First-principles data

crystal & symmetry & expt. & functional & electronic DOS in a window of about ±0.4 eV centered on the Fermi energy [states/eV per atom] & spin polarization near E$_{F}$ [%] & highest spin magnetic moment among all atomic sites [Bohr magnetons] \\
\hline
3R-AgNiO2 & R-3m & AgNiO2 (2H delafossite, charge-ordered tripled cell, P6322): ordered moment 1.552 μB (for Ni, 4 K, neutron powder diffraction) & DFT-r2SCAN & 0.394 & 99.33 & 0.992 \\